Simulation summary

[r2SCAN meta-GGA] rhombohedral ordered GaP0.6As0.4 in No. 160: V/N = 21.2 Å^3/atom
[DFT (PBEsol)] orthorhombic ZrNbCrN3 in No. 44, biaxial ε_∥ = -1.5%, (001) plane: V/N = 10.2 Å^3/atom
[DFT (PBE)] LuNiFeO4 in R3m, -2% biaxial strain in the (0001) plane: V/N = 11.6 Å^3/atom
[DFT (PBE)] rhombohedral HfTi2Nb2N5 in No. 160, uniaxial strain ε = -1% along [0001]: V/N = 10.5 Å^3/atom
[DFT (PBEsol)] monoclinic ordered Rb0.4K0.6Cl in No. 12, biaxial ε_∥ = +2.4%, (010) plane: V/N = 28.0 Å^3/atom
[r2SCAN meta-GGA] orthorhombic MoSi in No. 65: V/N = 14.2 Å^3/atom
[WC] tetragonal ordered GaP0.8As0.2 in No. 119: V/N = 21.0 Å^3/atom
[DFT (PBE)] trigonal ordered Ta0.5Nb0.5N in No. 156: V/N = 13.2 Å^3/atom
[MACE-MPA-0 (machine-learned potential)] orthorhombic TaW3 in No. 40: V/N = 16.7 Å^3/atom
[DFT (PBE)] cubic CsRbO in No. 216, biaxial ε_∥ = -0.5%, (001) plane: V/N = 29.3 Å^3/atom
[DFT (PBE)] cubic ordered Cd0.5Zn0.5S in No. 216: V/N = 22.9 Å^3/atom
[revPBE+D3(BJ)] Li3Au in Fm-3m: V/N = 13.4 Å^3/atom [observed: volume = 15.64 Å³/atom (diffraction)]
[DFT (PBEsol)] tetragonal YTaO4 in No. 115: V/N = 11.2 Å^3/atom [observed: YTaO4 (P2/c): volume = 12.22 Å³/atom (diffraction)]
[PBE+U] CdCoGaO4 in Pnma: V/N = 10.2 Å^3/atom
[BLYP] antiperovskite Sc3BIn in No. 221: V/N = 21.3 Å^3/atom [observed: volume = 18.96 Å³/atom (diffraction)]
[r2SCAN meta-GGA] fcc Ti: V/N = 17.4 Å^3/atom [observed: Ti (P63/mmc): volume = 17.64 Å³/atom (diffraction)]